| Formula | Symmetry | System | measured | Method | Remark | Result |
|---|---|---|---|---|---|---|
| Sc₂AsSe | P6₃/mmc | - | - | PBEsol | - | electronic DOS in a window of about ±0.2 eV centered on the Fermi energy 0.477 states/eV per atom; Voigt–Reuss–Hill shear modulus 59.30 GPa; Hill Young's modulus EH 146.1 GPa; elastic tensor component C11 152.1 GPa; elastic tensor component C12 51.62 GPa; elastic tensor component C13 61.71 GPa |
| Pt₈Pd₃Au | C2/m | - | - | MACE-MPA-0 (machine-learned potential) | - | polycrystalline transverse sound velocity 1.702 km/s; Debye temperature ΘD from the average sound velocity 228.3 K |
| Sn₃C | R-3m | - | - | LDA (VWN) | - | electronic DOS in a window of about ±0.2 eV centered on the Fermi energy 0.395 states/eV per atom |
| Hf₆Al₃CN₂ | C2/m | - | - | AM05 | - | ΔHf -1.05 eV atom⁻¹ |
| LaFeGe3 | I4mm | - | - | PBEsol | without LO-TO splitting | highest phonon wavenumber at q = 0 (without LO–TO splitting) 315 cm⁻¹ |
| NaMgBiO₄ | I-4 | at 20 GPa | - | SCAN+rVV10 | - | computed electronic band gap 0.52 eV |
| Mg₂ZnN₂ | I4/mmm | - | - | PET-OMat-S (machine-learned potential) | - | volume 12.2 Å³/atom |
| Hf3NbC2Si2 | P3m1 | - | - | r2SCAN+rVV10 | - | ΔHf -0.82 eV atom⁻¹ |
| L12 CoPt₃ | - | - | volume 14.06 Å³/atom (diffraction) | TPSS | - | volume 14.4 Å³/atom |
| Pb₂GeSi | P3m1 | with the lattice vectors of Sn₂GeSi | - | r²SCAN | - | computed electronic band gap 0.00 eV |
| Ba2Sc2O5 | P4/mmm | at 9 GPa | - | rigid-ion Morse (force field) | - | volume 14.8 Å³/atom |
| half-Heusler ZrPdSn | - | (111) biaxial strain, ε = +1% | - | SCAN0 | - | computed smallest direct gap 2.355 eV; E(ε) − E(0) 3.469 meV per atom; mean in-plane normal stress in the tension-positive convention 2.600 GPa |
| Zr₂Rh₂BiSb | P-4m2 | - | - | PBEsol | doubtful | static dielectric constant 24.0 |
| YAg₂Zn₂ | I4/mmm | +2.4% biaxial (110) strain at constant perpendicular cell length | - | WC | - | electronic DOS in a window of about ±0.2 eV centered on the Fermi energy 0.542 states/eV per atom; E(ε) − E(0) 14.27 meV per atom; mean in-plane normal stress in the tension-positive convention 4.852 GPa |
| Ca2Mg3Pd | R-3m | - | - | WC | - | ΔHf -0.29 eV atom⁻¹ |
| FrCsAgTlCl₆ | F-43m | - | - | PBEsol | - | ΔHf -1.26 eV atom⁻¹ |
| Cs₃VO₄ | Imm2 | - | - | PBEsol | - | electron effective mass 0.67 mₑ |
| B₇N₄As₃ | I-4m2 | - | - | r²SCAN | - | density 4.772 g/cm^3; mean distance to the closest neighbouring atom 1.778 Å; unit-cell edge length a 2.933 Å; cell parameter along the c axis 28.84 Å; mean As-site bond distance (CN = 4) 1.948 Å |
| MgAgSe₂O₆ | C2/m | uniaxial strain ∥ [100]: +1.2% | - | r²SCAN | - | volume 14.8 Å³/atom |
| Y₃AuCu₂ | P4/mmm | - | - | r²SCAN | - | density 7.578 g/cm^3; mean distance to the closest neighbouring atom 3.026 Å; unit-cell edge length a 3.515 Å; cell parameter along the c axis 10.48 Å; mean Au-site bond distance (CN = 8) 3.083 Å |
| In₂Ga₂AsSbP₂ | Pm | at 1 GPa | - | PET-OMAD-S (machine-learned potential) | without LO-TO splitting | highest phonon wavenumber at q = 0 (without LO–TO splitting) 356 cm⁻¹ |
| VMoNbS₆ | Cm | +2% biaxial (001) strain at constant perpendicular cell length | - | r2SCAN+D3(BJ) | - | mean distance to the closest neighbouring atom 2.388 Å; min. Nb–1NN distance 2.451 Å; d_max from Nb to its first coordination shell 2.479 Å |
| Ti₂Mg | Cmcm | - | - | PET-MAD-S 1.6 (machine-learned potential) | - | ΔHf 0.18 eV atom⁻¹ |
| wolframite-type ScTaO₄ | - | under uniaxial strain of +2% in the [100] direction, other dimensions fixed | - | PBEsol | - | E(ε) − E(0) 3.999 meV per atom; longitudinal stress in uniaxial tension (+) or compression (−) 5.509 GPa |